Computed values

## HfMoNb in P3m1
LDA results
theoretical band gap E$_{g}$: 0.0 eV

## C5H12Cl2N4OZn in P-1
r²SCAN+D3(BJ) results
volume per atom: 10 Å³ per atom
experimental value: volume 11.14 Å³/atom (100 K, diffraction)

## ReTi₂S₃Se₃ in Cm, monoclinic, using the Hf₂ReS₃Se₃ cell parameters
rev-vdW-DF2 results
density of states within about 0.2 eV of the Fermi energy: 0.330 states/eV per atom

## PdSi$_{3}$ in Pmmn
PBEsol results
remark: doubtful
density of states within about 0.2 eV of the Fermi energy: 0.291 states/eV per atom